With HSE, we obtain for cubic KClO4 a theoretical Eg^dir of 7.14 eV. In experiments on KClO4 (Pnma), the band gap is 6.0 eV (approximate value).
With r2SCAN+rVV10, we obtain for the (001) surface plane of perovskite BaHfS3 a surface energy per unit area of 0.80 J m⁻².
With r²SCAN, we obtain for CuBe2GaS4 (space group I-4) a net magnetic moment μ of 0.00 μ_B/atom.
With r2SCAN+rVV10, we obtain for K1 Na1 Pt1 Te2 (space group Cmc21, No. 36) a mass density of 5.50 g/cc, an energy above the convex hull of competing phases of 68 meV/atom and a cohesive energy of 3.44 eV atom⁻¹.
With anisotropic Eliashberg theory in r2SCAN, we obtain for B2 C2 Y1 (space group P4/mbm, No. 127) a Tc (anisotropic Eliashberg, r2SCAN, any SOC correction included) of 2.8 K.
Calculations on Ca3 Ir1 O6 (space group R-3, No. 148) with r²SCAN yield a phonon mean free path at 50% cumulative lattice thermal conductivity at room temperature (BTE, r2SCAN) of 68.3 nm and a Γ_4ph/Γ_total of heat-carrying phonons at room temperature (r2SCAN, BTE) of 2.6 %.
With r²SCAN, we obtain for the (001) surface of Ba4In2O (space group I41/amd) a surface energy per unit area of 0.51 J m⁻².
With r²SCAN, we obtain for Bi3 Cu1 Zr5 (space group P63/mcm, No. 193) a V/N of 21.9 A^3/atom. In the lab, it shows a volume of 22.81 Å³/atom (293 K, diffraction).
With r2SCAN+rVV10, we obtain for Ag2SnTe2Se (space group Cmc21) an energy separation to the next conduction band at the CBM of 0.81 eV, a closest approach in energy of the top valence band to the next lower band around the VBM of 0.05 eV, a minimum eigenvalue of the hole effective-mass tensor of 0.94 m_e, an effective hole mass mh* along the direction of largest mass of 1.72 m_e, a splitting between the spin-up and spin-down valence band maxima of 0.00 eV and a separation ΔE between the top valence band and the next lower band at the hole band edge of 0.30 eV.
Calculations on Ca1 Cl2 (space group Pbcn, No. 60) with HSE yield a theoretical Eg^dir of 7.11 eV. As measured, Ca1 Cl2 (Pnnm) has a band gap of 10.5 eV (single crystal, XPS and quantum yield).
With r²SCAN, we obtain for ScHf3N4 (space group Cmmm) a width of the transparency window above the lowest plasmon of 0.15 eV, a width of the hyperbolic energy window of 0.00 eV, a C* (CIE L*C*h) of 16, a CIE L* of 97, an a* of -6 and a yellowness (b*) of 15.
Calculations on chalcopyrite CaGeN2 with HSE yield an enthalpy of formation of -0.66 eV atom⁻¹.
With r²SCAN, we obtain for ZrFeSi (space group Pnma) a maximum magnetic moment on an individual atom of 2.35 μB, a μ0M of 0.51 T, a Fermi-level spin polarization magnitude of 44 % and an E(lowest non-FM order) − E(FM) of 26 meV per magnetic atom.
With rev-vdW-DF2, we obtain for As1 Er1 Te1 (space group Pnma, No. 62) an enthalpy of formation of -1.19 eV atom⁻¹.
With r²SCAN, we obtain for the (0001) surface plane of Al5 Co2 (space group P63/mmc, No. 194) (non-spin-polarized) a WF of 3.73 eV.
With r²SCAN, we obtain for inverse spinel Zn2SnO4 (space group Imma) a mass density of 6.42 g/cc, an energy above the convex hull of competing phases of 19 meV/atom and a cohesive energy of 4.23 eV atom⁻¹. When Zn2SnO4 (spinel, Fd-3m) is measured, the density is 6.393 g/cm³ (X-ray density).
Calculations on Ge1 Hg1 N2 (space group Pna21, No. 33) with r²SCAN yield a net magnetic moment μ of 0.00 μ_B/atom.
With G0W0@r2SCAN (with r2SCAN's spin-orbit coupling added), we obtain for In1 Mg2 N4 Sb1 (space group Pc, No. 7) a theoretical spin-orbit-corrected G0W0 minimum direct gap of 2.62 eV and a theoretical direct QP gap minus fundamental QP gap (G_0W_0, SOC included) of 0.00 eV.
Calculations on the (010) surface plane of La3 P2 S1 (space group Immm, No. 71) with r2SCAN+rVV10 yield a WF of 2.70 eV.
With r²SCAN, we obtain for N4 Sr3 U1 (space group Fmm2, No. 42) a theoretical band gap Eg of 1.39 eV.
With r²SCAN, we obtain for Li1 O3 Sc2 (space group Cmmm, No. 65) a phonon-limited resistivity at room temperature along the most conductive direction (r2SCAN) of 18.41 micro-ohm cm, a r2SCAN electrical resistivity anisotropy ratio (max/min) of 1.53, a r2SCAN electron-phonon resistivity at 77 K in the Ziman approximation of 1.10 micro-ohm cm, a temperature coefficient of the phonon-limited resistivity at room temperature in r2SCAN of 0.463 % per K, a Drude relaxation time at room temperature (r2SCAN) of 9.9 fs and an unscreened plasma frequency ωp from the r²SCAN functional of 4.58 eV.
With G0W0 with spin-orbit coupling, we obtain for ZnGeAsP (space group I212121) a theoretical band gap Eg of 1.63 eV.
With r²SCAN, we obtain for Hf4 N4 Nb1 (space group I4/m, No. 87) a net magnetic moment μ of 0.00 μ_B/atom.
Calculations on Se2 Te1 Zn3 (space group Cc, No. 9) with derived from AMSET without the carriers' screening of phonons (r2SCAN's bands fitted to HSE06's, with spin-orbit coupling), and from the phonons' Boltzmann equation (r2SCAN+rVV10) yield a dimensionless figure of merit at 600 K, optimized over hole concentration, with the phonon thermal conductivity scaled from 300 K of 0.113.